Calculated properties

Compound & Space group & System & Method & Remark & Result & measured \\
\hline
orthorhombic Fr₄Au₄Se₃S & Imm2 & under 1.5 GPa & r2SCAN & - & average electronic part of the relative permittivity 4.609; directionally averaged long-wavelength refractive index 2.147 & - \\
tetragonal BaPt₂As & I-42d & -1% axial strain in the [110] direction & HSE06 & - & calculated energy gap 0.00 eV & - \\
orthorhombic Zr₄RhCu & Cmmm & - & r2SCAN+rVV10 & - & cell volume per atom 19.1 Å3/atom & - \\
hexagonal Ti₂GeN & P6₃/mmc & - & r2SCAN+SOC & - & density of states N(E) averaged over approximately EF ± 0.2 eV 0.501 states/eV per atom & - \\
orthorhombic Ga₅As₃Sb₂ & Imm2 & - & BEEF-vdW & - & cell volume per atom 26.6 Å3/atom & - \\
9R-BaRuO3 & R-3m & - & HSE06 & - & cell volume per atom 13.5 Å3/atom & volume = 13.78 Å³/atom (diffraction) \\
KLaTe2 & R-3m & - & PET-OMAD-S (machine-learned potential) & - & cell volume per atom 37.7 Å3/atom & volume = 38.36 Å³/atom (diffraction) \\
In3Ir2Ag & P4/mmm & on the lattice of Cd3Ir2Ag & LDA & - & density of states N(E) averaged over approximately EF ± 0.2 eV 0.506 states/eV per atom & - \\
hexagonal WCu₃ & P6₃/mmc & - & r2SCAN+SOC & - & heat of formation 0.46 eV/atom & - \\
orthorhombic Ag₂GeTe₃ & Cmc2₁ & - & r2SCAN+SOC & doubtful: the gap is so narrow that the bands may be crossed or inverted & calculated energy gap 0.09 eV & Ag2GeTe3 (phase not stated): band gap = 0.25 eV (thermal gap, transport) \\
tetragonal PrOF & P4/nmm & - & MACE-MPA-0 (machine-learned potential) & without LO-TO splitting & highest optical phonon frequency at Γ 492 cm-1 & - \\
orthorhombic HfTaWMo & Pmmm & lattice fixed to that of TiTaWMo & r2SCAN & - & electron-phonon resistivity at 300 K 10.8 micro-ohm cm & - \\